Calculated properties

anisotropic Eliashberg theory in PBEsol gives AgCu2AsTe4 (I-42m) a superconducting transition temperature from anisotropic Eliashberg theory of 0.0 K.
anisotropic Eliashberg theory in PBEsol gives TiNb3 (Cmcm) a superconducting transition temperature from anisotropic Eliashberg theory of 14.6 K. As measured, Nb0.75Ti0.25 (alloy, bcc, Im-3m) has a superconducting temperature of 10 K.
anisotropic Eliashberg theory in PBEsol gives La2Cu2Cd (P4/mbm) a superconducting transition temperature from anisotropic Eliashberg theory of 2.3 K.
anisotropic Eliashberg theory in PBEsol predicts that Y4SiS3 (I4/mmm) has a superconducting transition temperature from anisotropic Eliashberg theory of 0.0 K.
anisotropic Eliashberg theory in PBEsol gives SrIrGe3 (I4mm) a superconducting transition temperature from anisotropic Eliashberg theory of 0.2 K.
anisotropic Eliashberg theory in PBEsol predicts that AcTc4Sn2 (Cmmm) has a superconducting transition temperature from anisotropic Eliashberg theory of 0.0 K.
anisotropic Eliashberg theory in PBEsol predicts that SrPt3Al2 (P6/mmm) has a superconducting transition temperature from anisotropic Eliashberg theory of 0.0 K.
anisotropic Eliashberg theory in PBEsol predicts that CaPtSi3 (I4mm) has a superconducting transition temperature from anisotropic Eliashberg theory of 0.9 K. Measurements on CaPtSi3 (I4mm) find a superconducting temperature of 2.3 K (from the heat capacity's onset, on a polycrystal with impurity phases).
anisotropic Eliashberg theory in PBEsol gives Cu2SeS (P3m1) a superconducting transition temperature from anisotropic Eliashberg theory of 1.7 K.
anisotropic Eliashberg theory in PBEsol predicts that LuScRu2 (Fm-3m) has a superconducting transition temperature from anisotropic Eliashberg theory of 0.4 K.
anisotropic Eliashberg theory in PBEsol predicts that LiSn (P4/mmm) has a superconducting transition temperature from anisotropic Eliashberg theory of 1.5 K.
anisotropic Eliashberg theory in PBEsol gives LiBeB (P2_1/m) a superconducting transition temperature from anisotropic Eliashberg theory of 0.0 K.
anisotropic Eliashberg theory in PBEsol predicts that CuTe2 (Pa-3) has a superconducting transition temperature from anisotropic Eliashberg theory of 1.1 K. In the lab, CuTe2 (Pa-3) shows a superconducting temperature of 1.3 K (roughly, by transport and specific heat, on a single crystal).
anisotropic Eliashberg theory in PBEsol gives Nb5W (Cmmm) a superconducting transition temperature from anisotropic Eliashberg theory of 7.7 K.
anisotropic Eliashberg theory in PBEsol gives MgZn2-type ThTc2 a superconducting transition temperature from anisotropic Eliashberg theory of 2.5 K. In experiments on it, the superconducting temperature is 5.3 K (C-14).
anisotropic Eliashberg theory in PBEsol gives Ti2Ag (I4/mmm) a superconducting transition temperature from anisotropic Eliashberg theory of 0.0 K.